First-principles data

## Co₄B₃ in C2/c, #15, neutral Co-on-B antisite defect (9-fold site), calculated in a cell of 42 atoms
hybrid DFT (HSE06) results
remark: doubtful: the cells may be in different spin or electronic states, so their differences needn't come from the stated change
density of states within about 0.4 eV of the Fermi level: 0.148 states/eV per atom
spin polarisation near the Fermi level: 46.01 %
net spin moment of the cell: 34 μB
largest spin moment on one atom: 1.904 μB

## FeSc₂C₂ in C2/m, #12
DFT (r2SCAN) results
density of states within about 0.4 eV of the Fermi level: 0.492 states/eV per atom
spin polarisation near the Fermi level: -17.36 %
largest spin moment on one atom: 1.800 μB

## Zn₂Au₂Mg₃ in Cmmm, #65, neutral interstitial H, calculated in a cell of 28 atoms
AM05 results
remark: doubtful
density of states within about 0.4 eV of the Fermi level: 0.256 states/eV per atom

## SnAlPt₅ in P4/mmm, #123, neutral Sn-on-Pt antisite defect (12-fold site), calculated in a cell of 28 atoms
DFT (r2SCAN) results
density of states within about 0.4 eV of the Fermi level: 0.246 states/eV per atom

## PdBiS in P213
DFT (r2SCAN) results
density of states within about 0.4 eV of the Fermi level: 0.390 states/eV per atom

## Ti4V2C3N3 in P4mm, neutral Ti vacancy (site 2 of 4), 48-atom cell
hybrid DFT (HSE06) results
density of states within about 0.4 eV of the Fermi level: 0.303 states/eV per atom

## alpha-Sr2VO4 in I4/mmm, K substituting for Sr, 1 in 10
DFT (PBEsol) results
density of states within about 0.4 eV of the Fermi level: 0.336 states/eV per atom
spin polarisation near the Fermi level: 47.46 %
net spin moment of the cell: 2.402 μB
largest spin moment on one atom: 0.436 μB

## Mg5Y3 in Cmmm
AM05 results
density of states within about 0.4 eV of the Fermi level: 0.852 states/eV per atom

## Pt₁₀Na₃Si₅ in R32, #155, Ag dopant on a Pt site (site 1 of 3), substituted fraction x = 1/20
rVV10 results
density of states within about 0.4 eV of the Fermi level: 0.316 states/eV per atom

## CrB-type yttrium monosilicide, Pt dopant on an Y site, Pt doping level: 25%
r2SCAN+SOC results
density of states within about 0.4 eV of the Fermi level: 0.507 states/eV per atom

## CuSn₃O₄, As dopant on an O site (next to 1 Cu) in a sheet, As doping level: 6.25%
DFT (r2SCAN) results
density of states within about 0.4 eV of the Fermi level: 0.228 states/eV per atom

## GaAgSc₂ in Fm-3m, #225
DFT (PBEsol) results
density of states within about 0.4 eV of the Fermi level: 0.829 states/eV per atom

## In₂Ti₅As in Fmmm, #69
DFT (r2SCAN) results
density of states within about 0.4 eV of the Fermi level: 0.769 states/eV per atom

## chromium gallium carbide MAX phase, O dopant on a C site, substituted fraction x = 1/8
DFT (PBEsol) results
density of states within about 0.4 eV of the Fermi level: 0.947 states/eV per atom
spin polarisation near the Fermi level: 1.05 %
net spin moment of the cell: 0.320 μB
largest spin moment on one atom: 0.307 μB

## Y2Rh3Ge in R-3m, La substituting for Y, 1 in 8
DFT (LDA) results
density of states within about 0.4 eV of the Fermi level: 0.531 states/eV per atom

## Sc₁₀As₃Se₃ in P31m, #157, neutral Sc vacancy (5-fold site), calculated in a cell of 48 atoms
DFT (LDA) results
density of states within about 0.4 eV of the Fermi level: 0.779 states/eV per atom

## PdLaGeN in P4/nmm, #129, C dopant on a N site, substituted fraction x = 1/8
hybrid DFT (HSE06) results
density of states within about 0.4 eV of the Fermi level: 0.294 states/eV per atom

## NbSc₂B₆ in P6/mmm, #191, C dopant on a B site, C doping level: 5.56%
DFT (PBEsol) results
density of states within about 0.4 eV of the Fermi level: 0.148 states/eV per atom

## IrAgBi2O8 in P2/m, Se substituting for Bi, 1 in 4
optB88-vdW results
density of states within about 0.4 eV of the Fermi level: 0.485 states/eV per atom

## Heusler AlCo₂Nb in Fm-3m, #225
GAM results
density of states within about 0.4 eV of the Fermi level: 0.422 states/eV per atom
spin polarisation near the Fermi level: 31.45 %
largest spin moment on one atom: 1.155 μB
measured: ordered moment 0.67 μB (for Co)

## LaPdPb in P31m
DFT (PBEsol) results
density of states within about 0.4 eV of the Fermi level: 0.426 states/eV per atom

## Ir₃Cr in Pm-3m, #221, Fe dopant on an Ir site, substituted fraction x = 1/24
DFT (PBEsol) results
remark: doubtful
density of states within about 0.4 eV of the Fermi level: 0.777 states/eV per atom
spin polarisation near the Fermi level: 36.95 %
net spin moment of the cell: 8.327 μB
largest spin moment on one atom: 1.839 μB

## Pd₃Ti₂ in C2/m, #12, Cd dopant on a Ti site, substituted fraction x = 1/12
hybrid DFT (HSE06) results
density of states within about 0.4 eV of the Fermi level: 0.482 states/eV per atom

## ScTiIrNi in F-43m, Pt substituting for Ni, 1 in 8
optB88-vdW results
density of states within about 0.4 eV of the Fermi level: 0.910 states/eV per atom